Simulation summary

| formula | space group | case | method | remark | result | measured |
|---|---|---|---|---|---|---|
| lutetium scandium nickel carbide (Lu₂ScNiC₄) | Immm | - | r²SCAN | - | heat of formation -0.44 eV per atom | - |
| chalcopyrite-type BeSiP₂ | - | - | r²SCAN | - | minimum site-exchange energy of two unlike atoms 1.12 eV | - |
| Ge₂As₂Se₅ | P3̄m1 | - | vdW-DF-cx | - | average volume per atom 22.2 Å^3/atom | - |
| SrRu2O6 | P-31m | - | r²SCAN | - | average volume per atom 13.8 Å^3/atom | - |
| Ta₁₃Sn₃ intermetallic | Amm2 | - | r²SCAN | - | elongation of the equilibrium morphology 1.09; equilibrium crystal shape (ECS) flatness 1.055; dominant facet family's share of the equilibrium crystal shape (ECS) area 37 %; Wulff-averaged surface energy 2.02 J m⁻²; formation energy at a particle size of 5 nm 0.304 eV per atom; Wulff crystal sphericity 0.93 | - |
| Li4Co3Ti3O7(TeO6)(TeO3) | Cm | - | r2SCAN+U | - | mass density 4.66 g cm⁻³; decomposition energy (negative if stable) 54 meV per atom | - |
| GdCoGa₂ intermetallic | Cmmm | - | r²SCAN | - | heat of formation -0.51 eV per atom | - |
| scandium zirconium nitride (ScZrN₂) | P4/mmm | - | r²SCAN | - | mass density 5.83 g cm⁻³; decomposition energy (negative if stable) -7 meV per atom; atomisation energy per atom 6.93 eV per atom; density of states at the Fermi energy 0.21 per eV per atom | - |
| ordered Mg₀.₅Cd₀.₅SiAs₂ | I4̄ | Ag_Cd | the study of a defect (r2SCAN, along one configuration coordinate) | - | defect emission linewidth (FWHM) at T = 300 K 0.18 eV | - |
| barium thallium nitride (Ba₃TlN) | C2/m | - | r²SCAN | - | average volume per atom 36.3 Å^3/atom | - |
| Ta3Nb | Fm-3m | (110) surface | r²SCAN | on (110), with the saddle 0.55 eV below the gas | H₂O dissociation barrier starting from the gas-phase molecule at the r2SCAN level 0.00 eV | - |
| Ce₂Cu₂Zn intermetallic | C2/m | - | r²SCAN | - | mass density 7.53 g cm⁻³; decomposition energy (negative if stable) 17 meV per atom; atomisation energy per atom 3.62 eV per atom; density of states at the Fermi energy 1.18 per eV per atom | - |
| scandium bismuth sulfide (Sc₄BiS₂) | Pnma | - | LDA | - | mass density 5.52 g cm⁻³; decomposition energy (negative if stable) 19 meV per atom; density of states at the Fermi energy 0.68 per eV per atom | - |
| V₃MoRu₂ intermetallic | Cmmm | - | r²SCAN | - | modulus of rigidity 118 GPa; tensile modulus 309 GPa | - |
| YAs₁₅O₂₄ | Pm | - | r²SCAN | - | smallest separation ΔE_min to the next band for near-edge hole states 0.09 eV; hole effective mass in the lightest direction 7.28 m_0; magnitude of the exchange splitting of the valence band edge 0.00 eV; VB1–VB2 splitting at the VBM 0.27 eV | - |
| CsCl-type RhIn (110) | - | - | r²SCAN | - | adsorption energy E_ads of H at the r2SCAN level -0.44 eV; adsorption energy E_ads of S at the r2SCAN level -1.158 eV; r2SCAN adsorption energy of H relative to that of S 0.72 eV | - |
| scheelite-type potassium pertechnetate (001) | - | - | band alignment in G0W0 (on r2SCAN's bands) | about 1.1 eV less on a face of like energy | G₀W₀ ionisation potential (IP) 9.24 eV; depth of the G0W0 quasiparticle conduction band edge below the vacuum level 3.02 eV; G0W0 driving force for oxygen evolution at pH 7 3.99 eV | - |
| hafnium zirconium niobium carbide (HfZr₈Nb₇C₁₆) | P1̄ | - | r²SCAN | - | bulk modulus B 267 GPa | - |
| MgRh7 | Fm-3m | - | r²SCAN | - | modulus of rigidity 131 GPa; tensile modulus 333 GPa | - |
| Ge₂SiO₆ | Ibam | - | DD-RSH-CAM with spin-orbit coupling | - | calculated difference between the lowest direct and fundamental band gaps (E_dir − Eg) in DD-RSH-CAM 0.03 eV | - |
| hafnium lead carbide | P6₃/mmc | - | r²SCAN | - | γ (most stable face and termination, C-rich limit) 0.44 J m⁻²; work function Φ for the most stable facet and termination at the C-rich limit 4.79 eV | - |
| CeCuAl intermetallic | P6̄2m | - | r²SCAN | - | mass density 6.33 g cm⁻³; decomposition energy (negative if stable) 8 meV per atom; atomisation energy per atom 4.18 eV per atom; density of states at the Fermi energy 1.07 per eV per atom | - |
| lutetium iron germanide (LuFe₄Ge₂) | Pnnm | - | r²SCAN | - | bulk modulus B 126 GPa | LuFe4Ge2 (ZrFe4Si2-type, P42/mnm): bulk modulus 160 GPa (high-pressure powder x-ray diffraction) |
| Ba₂Ca(BO₃)₂ | C2/m | - | r2SCAN+rVV10 | - | average volume per atom 13.6 Å^3/atom | volume 13.76 Å³/atom (diffraction) |